DFT results

compound, space group, case, expt., method, result
Mg2LaPd2, "I4/mmm, No. 139", -, -, HSE06, density of states within about 0.2 eV of the Fermi level 0.413 states/eV per atom
Th2NAsO, "P3m1, No. 156", -, -, LDA, computed smallest direct gap 0.968 eV
Ta5Ni2, "I4/mmm, No. 139", on the lattice of Ta5Pd2, -, LDA, density of states within about 0.2 eV of the Fermi level 1.023 states/eV per atom
AgSn2, I4/mcm, -, -, MS1, volume 23.1 Å³/atom
W2Ru3Cu3, Amm2, -, -, r2SCAN, electron-phonon coupling constant λ 0.474; electrons' mean free path at 300 K 4.316 nm
Tl2SBr5Cl, I4mm, -, -, LDA, formation energy -0.69 eV/atom
Rb2LiAsF6, "Fm-3m, No. 225", -, -, G0W0+BSE, binding energy of the lowest direct exciton 1.794 eV; energy of the lowest bright exciton 5.891 eV; refractive index at 589 nm with excitons 1.608
aluminum arsenate, "Cmmm, No. 65", -, AlAsO4 (P3121): volume 13.66 Å³/atom (diffraction), PBEsol, volume 9.0 Å³/atom